First-principles data

We ran PBE on SnTiCa2O6 in P4/mmm, No. 123 and found that its mass density is 4.519 g/cm3, its mean nearest-neighbour distance is 2.129 angstrom, its length of lattice vector a is 5.617 angstrom, its c-axis length is 3.991 angstrom and its average nearest-neighbor distance around Ca (CN = 12) is 2.814 angstrom.

When Zn3Hg3TeSe5 in P31m, No. 157 is calculated with PBEsol, the mass density is 6.903 g/cm3, the mean nearest-neighbour distance is 2.518 angstrom, the length of lattice vector a is 7.272 angstrom, the c-axis length is 6.936 angstrom, the average nearest-neighbor distance around Se (CN = 4) is 2.564 angstrom and the average nearest-neighbor distance around Te (CN = 4) is 2.690 angstrom.

When HfGeO4 in C2/m is calculated with PBEsol, the mass density is 6.821 g/cm3, the mean nearest-neighbour distance is 1.841 angstrom, the length of lattice vector a is 11.94 angstrom, the length of lattice vector b is 3.864 angstrom, the c-axis length is 7.144 angstrom and the lattice parameter β (conventional cell) is 111.4 °.

When Sn2SiGeSe8 in P-1, No. 2 is calculated with PBEsol, the mass density is 5.501 g/cm3, the mean nearest-neighbour distance is 2.521 angstrom, the length of lattice vector a is 6.421 angstrom, the length of lattice vector b is 6.482 angstrom, the c-axis length is 7.076 angstrom and the average nearest-neighbor distance around Ge (CN = 6) is 2.811 angstrom.

We ran PBE on Co9Nb2Ti in Cmmm, No. 65 and found that its mass density is 8.913 g/cm3, its mean nearest-neighbour distance is 2.541 angstrom, its length of lattice vector a is 5.121 angstrom, its length of lattice vector b is 15.36 angstrom, its c-axis length is 3.620 angstrom and its average nearest-neighbor distance around Nb (CN = 12) is 2.567 angstrom.

We ran PBE on ordered Al0.75Ga0.25As in P-43m, No. 215 and found that its mass density is 3.961 g/cm3, its mean nearest-neighbour distance is 2.482 angstrom, its length of lattice vector a is 5.737 angstrom, its average nearest-neighbor distance around Al (CN = 4) is 2.481 angstrom and its average nearest-neighbor distance around Ga (CN = 4) is 2.493 angstrom.

When Ni2As in P-62m, No. 189 is calculated with PBEsol, the mass density is 8.770 g/cm3, the mean nearest-neighbour distance is 2.335 angstrom, the length of lattice vector a is 6.055 angstrom, the c-axis length is 3.441 angstrom and the average nearest-neighbor distance around As (CN = 9) is 2.415 angstrom.

We ran PBEsol on Sn2Hf4SiGeO16 in P-4m2, No. 115 and found that its mass density is 7.478 g/cm3, its mean nearest-neighbour distance is 1.863 angstrom, its length of lattice vector a is 6.713 angstrom, its c-axis length is 6.445 angstrom, its average nearest-neighbor distance around Si (CN = 4) is 1.653 angstrom and its average nearest-neighbor distance around Ge (CN = 4) is 1.762 angstrom.

We ran PBEsol on Li2GeTeO6 in R3, No. 146 and found that its mass density is 4.919 g/cm3, its mean nearest-neighbour distance is 1.934 angstrom, its length of lattice vector a is 5.029 angstrom, its c-axis length is 14.34 angstrom and its average nearest-neighbor distance around Li (CN = 6) is 2.201 angstrom. When Li2GeTeO6 (R3) is measured, a = 4.996, c = 14.335 Å (single crystal, 273 K, single-crystal X-ray diffraction).

We ran PBEsol on Si3GeCSn in P1, No. 1 and found that its mass density is 4.274 g/cm3, its mean nearest-neighbour distance is 2.042 angstrom, its length of lattice vector a is 6.468 angstrom, its length of lattice vector b is 6.492 angstrom, its c-axis length is 6.492 angstrom and its average nearest-neighbor distance around Ge (CN = 4) is 2.368 angstrom.

When Ti2ZrHfPb4O12 in Imm2, No. 44 is calculated with PBE, the mass density is 8.154 g/cm3, the mean nearest-neighbour distance is 2.041 angstrom, the length of lattice vector a is 8.038 angstrom, the length of lattice vector b is 8.076 angstrom, the c-axis length is 8.698 angstrom and the average nearest-neighbor distance around Zr (CN = 5) is 2.065 angstrom.

When Ti4N4SO in Cm, No. 8 is calculated with PBE, the mass density is 2.859 g/cm3, the mean nearest-neighbour distance is 1.923 angstrom, the length of lattice vector a is 5.965 angstrom, the length of lattice vector b is 10.67 angstrom, the c-axis length is 5.395 angstrom and the lattice parameter β (conventional cell) is 91.07 °.

When ordered Al0.5Ga1.5O3 in Cm, No. 8 is calculated with PBEsol, the mass density is 5.389 g/cm3, the mean nearest-neighbour distance is 1.857 angstrom, the length of lattice vector a is 12.15 angstrom, the length of lattice vector b is 3.006 angstrom, the c-axis length is 5.775 angstrom and the lattice parameter β (conventional cell) is 104.0 °.

When ordered In0.5Al1.5O3 in Cm, No. 8 is calculated with PBEsol, the mass density is 4.575 g/cm3, the mean nearest-neighbour distance is 1.823 angstrom, the length of lattice vector a is 12.24 angstrom, the length of lattice vector b is 3.047 angstrom, the c-axis length is 5.825 angstrom and the lattice parameter β (conventional cell) is 103.0 °.

We ran PBEsol on Al2GaInO6 in Cm, No. 8 and found that its mass density is 5.335 g/cm3, its mean nearest-neighbour distance is 1.881 angstrom, its length of lattice vector a is 11.56 angstrom, its length of lattice vector b is 3.015 angstrom, its c-axis length is 6.196 angstrom and its lattice parameter β (conventional cell) is 105.3 °.

When In9Ni2K in P6/mmm, No. 191 is calculated with PBEsol, the mass density is 7.032 g/cm3, the mean nearest-neighbour distance is 2.788 angstrom, the length of lattice vector a is 8.685 angstrom, the c-axis length is 4.301 angstrom and the average nearest-neighbor distance around Ni (CN = 9) is 2.737 angstrom. In experiments on In9Ni2K (P6/mmm), a = 8.791, c = 4.238 Å (293 K, diffraction).

We ran PBE on CdZnCs2Cl3Br3 in P3m1, No. 156 and found that its mass density is 3.880 g/cm3, its mean nearest-neighbour distance is 2.831 angstrom, its length of lattice vector a is 7.676 angstrom, its c-axis length is 6.623 angstrom, its average nearest-neighbor distance around Cd (CN = 6) is 2.727 angstrom and its average nearest-neighbor distance around Zn (CN = 6) is 2.596 angstrom.

We ran PBE on Zr6ScMgSi8 in C2, No. 5 and found that its mass density is 4.908 g/cm3, its mean nearest-neighbour distance is 2.589 angstrom, its length of lattice vector a is 8.420 angstrom, its length of lattice vector b is 9.927 angstrom, its c-axis length is 7.648 angstrom and its lattice parameter β (conventional cell) is 117.1 °.

We ran PBEsol on AlScBiLaO6 in I-4, No. 82 and found that its mass density is 7.266 g/cm3, its mean nearest-neighbour distance is 2.025 angstrom, its average nearest-neighbor distance around La (CN = 8) is 2.610 angstrom and its average nearest-neighbor distance around Bi (CN = 8) is 2.589 angstrom.

When Al2FeMnF10 in C2/m, No. 12 is calculated with PBE, the mass density is 3.376 g/cm3, the mean nearest-neighbour distance is 1.842 angstrom, the length of lattice vector a is 9.883 angstrom, the length of lattice vector b is 3.627 angstrom, the c-axis length is 9.888 angstrom and the lattice parameter β (conventional cell) is 100.1 °.

When Zn5CdTe3Se3 in Cm, No. 8 is calculated with LDA, the mass density is 5.800 g/cm3, the mean nearest-neighbour distance is 2.480 angstrom, the length of lattice vector a is 20.55 angstrom, the length of lattice vector b is 4.140 angstrom, the c-axis length is 7.177 angstrom and the lattice parameter β (conventional cell) is 96.62 °.

We ran r2SCAN on PbGe3 in Cmcm, No. 63 and found that its mass density is 6.499 g/cm3, its mean nearest-neighbour distance is 2.519 angstrom, its length of lattice vector a is 8.507 angstrom, its length of lattice vector b is 12.11 angstrom, its c-axis length is 4.217 angstrom and its average nearest-neighbor distance around Pb (CN = 4) is 2.720 angstrom.

We ran rev-vdW-DF2 on ordered Sn0.5Ge0.5Se in P4/mmm, No. 123 and found that its mass density is 5.826 g/cm3, its mean nearest-neighbour distance is 2.917 angstrom, its average nearest-neighbor distance around Sn (CN = 6) is 2.920 angstrom and its average nearest-neighbor distance around Ge (CN = 6) is 2.920 angstrom.

When BiPb2SbS6 in C2/m, No. 12 is calculated with PBE, the mass density is 5.870 g/cm3, the mean nearest-neighbour distance is 2.648 angstrom, the length of lattice vector a is 12.12 angstrom, the length of lattice vector b is 7.171 angstrom, the c-axis length is 7.293 angstrom and the lattice parameter β (conventional cell) is 123.2 °.